Computed values

At the PBE0 level, a nitrogen-on-oxygen substitution (3-fold site) in rhombohedral Sn$_2$PbMgO$_6$ in R3, rhombohedral (on 1 of 18 sublattice sites) (remark: doubtful) shows a calculated widest gap near the Fermi level of 1.900 eV.

According to r2SCAN meta-GGA, Ga2Al2SiO8 in C2/m has a calculated widest gap near the Fermi level of 4.171 eV and a calculated gap between filled and empty levels of 4.171 eV.

At the HSEsol level, a neutral sulfur interstitial in trigonal Zn$_2$MgS$_3$ in P3m1, trigonal (cell size N$_{atoms}$ = 24) shows a calculated widest gap near the Fermi level of 3.127 eV and a calculated gap between filled and empty levels of 3.127 eV.

According to HSE06@PBE, a neutral tungsten-on-molybdenum antisite in rhombohedral ordered W$_{0.5}$Mo$_{0.5}$S$_2$ in R3m, rhombohedral (cell size N$_{atoms}$ = 24) has a calculated widest gap near the Fermi level of 1.327 eV and a calculated gap between filled and empty levels of 1.327 eV. Measurements on W0.5Mo0.5S2 (R3m) find a band gap of 2.2 eV (nanostructure, 1 layer, 295 K, scanning tunnelling spectroscopy).

At the DFT (PBEsol) level, a bromine-on-sulfur substitution (next to 3 Al and 1 Ga) in triclinic AlGaS$_3$ in P$\bar{1}$, triclinic (on 1 of 18 sublattice sites) (remark: doubtful: the moment doesn't fit the electron count, so bands are partly filled on this k-mesh) shows a calculated widest gap near the Fermi level of 1.285 eV and a calculated gap between filled and empty levels of 0.000 eV.

According to PBEsol+D3(BJ), a neutral Se vacancy (site 1 of 5) in TeSe5 in P1 (30-atom cell) has a calculated widest gap near the Fermi level of 0.268 eV and a calculated gap between filled and empty levels of 0.000 eV.

At the r2SCAN+D3(BJ) level, N substituting for O (4-fold site) in hexagonal La2O3 in P-3m1 (1 in 18) shows a calculated widest gap near the Fermi level of 3.305 eV and a calculated gap between filled and empty levels of 0.000 eV. In the lab, undoped La2O3 (P-3m1) shows a band gap of 6.0 eV (approximate).

At the HSEsol level, a 2D sheet of ZrHf$_2$S$_6$ shows a calculated widest gap near the Fermi level of 2.054 eV and a calculated gap between filled and empty levels of 2.054 eV.